DFT results

monoclinic InSeO3F (P2_1/m), (100) surface, 8.4 Å slab by TM -> conduction band minimum below the vacuum level 4.8 eV
MgCuAs, (11-20) film, about 8 Å thick (on the ordered crystal's own axes) by r²SCAN -> conduction band minimum below the vacuum level 4.0 eV
monoclinic CaP4 (P2_1/c), (010) surface, 7.7 Å slab by DFT-LDA -> conduction band minimum below the vacuum level 3.7 eV
tetragonal Cu2O (P4_32_12), (100) surface, 3.7 Å slab by r²SCAN (remark: doubtful: a label or description may not fit the structure that was computed) -> conduction band minimum below the vacuum level 4.9 eV [observed: Cu2O (cuprite, Pn-3m): electron affinity 3.2 eV]
orthorhombic TiSnS3Se (Imm2), (110) surface, 15.1 Å slab by r2SCAN+SOC -> conduction band minimum below the vacuum level 5.5 eV
Cd5ZnTe6 (P31m), (10-10) surface, 6.8 Å film by HSE -> conduction band minimum below the vacuum level 3.3 eV
In2Ga4Te3S3, sheet by DFT-LDA (remark: doubtful) -> conduction band minimum below the vacuum level 4.5 eV
orthorhombic PtGeS (Pca2_1), (010) surface, 11.8 Å slab by r²SCAN -> conduction band minimum below the vacuum level 4.5 eV
monoclinic CsTaSBr4 (C2), (100) surface, 16.9 Å slab by SCAN+rVV10 -> conduction band minimum below the vacuum level 4.6 eV
Hf2ZrTiSe8 (P2), sheet, 2 layers by rev-vdW-DF2 -> conduction band minimum below the vacuum level 5.5 eV
monoclinic Ag2HgSiS3Te (Cm), (010) surface, 11.9 Å slab by r²SCAN -> conduction band minimum below the vacuum level 4.6 eV
orthorhombic KCuS (Pnma), (001) surface, 9.3 Å slab by PBEsol+D3 -> conduction band minimum below the vacuum level 2.0 eV
monoclinic Cu2HgGeS3Se (Cm), (010) surface, 3.9 Å slab by HISS -> conduction band minimum below the vacuum level 4.2 eV
trigonal BaAlSnH (P3m1), (11-20) surface, 4.6 Å slab by GGA-PBEsol -> conduction band minimum below the vacuum level 3.4 eV
trigonal CaZn2Bi2 (P-3m1), (11-20) surface, 9.1 Å slab by HSE -> conduction band minimum below the vacuum level 3.1 eV
monoclinic SrCuBiSe3 (P2_1/m), (010) surface, 6.1 Å slab by HSE -> conduction band minimum below the vacuum level 3.5 eV
orthorhombic CaRuGa2 (Pnma), (100) surface, 7.3 Å slab by HSE (remark: doubtful) -> conduction band minimum below the vacuum level 4.1 eV
Ge3Si (Pmc21), (010) surface, 13.7 Å film, hydrogen-capped by DFT-LDA -> conduction band minimum below the vacuum level 3.8 eV
Ga2Al5N7 (C2/m), (100) surface, 9.1 Å film by HSE (remark: doubtful: the cells may differ in a second way, such as a distortion that only some of them made, so their differences needn't come from the stated change) -> conduction band minimum below the vacuum level 2.4 eV
Rb2PdH4 (I4/mmm), (100) surface, 9.0 Å film by r2SCAN+rVV10 -> conduction band minimum below the vacuum level 1.9 eV
orthorhombic CdSeO4 (Pmn2_1), (100) surface, 6.6 Å slab by r²SCAN -> conduction band minimum below the vacuum level 5.2 eV
orthorhombic Hg3STe2 (Cmc2_1), (010) surface, 11.5 Å slab by r2SCAN+D3(BJ) -> conduction band minimum below the vacuum level 4.6 eV
InAlSe3, 2D form by v2-sregTM (remark: doubtful) -> conduction band minimum below the vacuum level 5.0 eV
rhombohedral LiSnAs (R-3m), (10-11) surface, 14.4 Å slab by r²SCAN -> conduction band minimum below the vacuum level 3.2 eV